Simulation summary

Compound & Symmetry & System & lab value & Functional & Remark & Result \\
\hline
BaPbSn$_{2}$O$_{6}$ & P4/mmm, No. 123 & +0.5% axial strain in the [100] direction & - & SevenNet-l3i5 (machine-learned potential) & - & energy relative to the unstrained cell 0.240 meV/atom; uniaxial stress, positive in tension 1.060 GPa \\
NaBiGe2P4 & I-4 & - & - & PET-OMat-S (machine-learned potential) & - & energy of formation 0.02 eV per atom \\
ScPb$_{2}$SbO$_{6}$ & P4/mmm, No. 123 & - & - & optB88-vdW & doubtful: it includes the strain energy of another functional's geometry & energy of formation -1.97 eV per atom \\
BiPTa$_{2}$O$_{4}$Te$_{4}$ & Cm, No. 8 & - & - & PW91 & doubtful: it includes the strain energy of another functional's geometry & energy of formation -1.11 eV per atom \\
YSc3Ga3N7 & R3m & - & - & BLYP & - & hole mass (harmonic mean over directions) 0.608 m_e \\
Cd3TeS2 & Cmc21 & +3.6% uniaxial strain along [100], other dimensions held & - & GGA-PBEsol & - & theoretical band gap 0.79 eV \\
Sr$_{2}$HfPbO$_{6}$ & P4/m, No. 83 & - & - & r2SCANh & - & theoretical smallest direct gap 2.967 eV \\
K$_{3}$Ca$_{2}$VO$_{6}$ & Fddd, No. 70 & - & - & PBE+U & - & net moment 0.00 μB per atom \\
FeB-type hafnium monosilicide & Pnma, No. 62 & -2% axial strain in the [100] direction & unstrained HfSi (Pnma): volume 16.97 Å³/atom (diffraction) & MACE-MPA-0 (machine-learned potential) & - & volume 16.9 Å³ per atom \\
CsW$_{2}$N$_{6}$ & Fd$\bar{3}$m, No. 227 & at a pressure of 10 GPa & - & GGA-PBE & - & lattice constant a 10.38 Å; density 6.943 g/cm³; mean distance to the nearest neighbour 2.093 Å; shortest distance from W to its first shell of neighbours 1.951 Å; longest distance from W to its first shell of neighbours 1.951 Å; change in volume -9.878 % \\
dicopper oxide (Cu$_{2}$O) & Pn$\bar{3}$m, No. 224 & - & bulk modulus 111.96 GPa (Cu2O type, adiabatic, Hill average from single-crystal elastic constants, ultrasonic pulse) & LDA & doubtful & bulk modulus 155 GPa \\
InSe & - & sheet & - & LDA & - & electron affinity 3.95 eV \\
TiZrGe$_{2}$O$_{8}$ & I$\bar{4}$m2, No. 119 & - & - & GGA-PBEsol & - & theoretical band gap 2.86 eV \\
CuFeBr$_{4}$ & Cmmm, No. 65 & - & - & rSCAN & - & density of states within about 0.2 eV of the Fermi level 0.503 states/eV per atom; spin polarisation near the Fermi level -23.69 %; largest spin moment on one atom 3.760 μB \\
Al4B4N4As3P & P-6m2 & +1.5% biaxial strain in the (0001) plane & - & PBE+D3(BJ) & without LO-TO splitting & top optical phonon 946 cm⁻¹ \\
ZrS2 & - & sheet, +4% uniaxial strain along a shortest lattice vector & - & r2SCAN+rVV10 & - & ionization potential 6.78 eV \\